Calculations on SrReO<sub>3</sub> in #62 with DFT-r2SCAN yield a ρ of 8.58 g/cm^3, an E<sub>compound</sub> − E<sub>competing</sub> phases of 62 meV atom⁻¹ and an atomisation energy per atom of 5.88 eV atom⁻¹.
Experimentally, DyVO4 (I41/amd) has a volume of 13.34 Å³/atom (diffraction). With DFT-r2SCAN, we obtain for DyVO<sub>4</sub> (dysprosium vanadate) in #14 a V/N of 12.3 Å3/atom.
With r2SCAN+rVV10, we obtain for pyrite-type platinum diphosphide a shear modulus of 135 GPa and a Young's modulus E of 329 GPa.
Calculations on Cr<sub>2</sub>Nb<sub>13</sub>O<sub>15</sub> in #12 with DFT-r2SCAN yield a shear modulus of 148 GPa and a Young's modulus E of 370 GPa.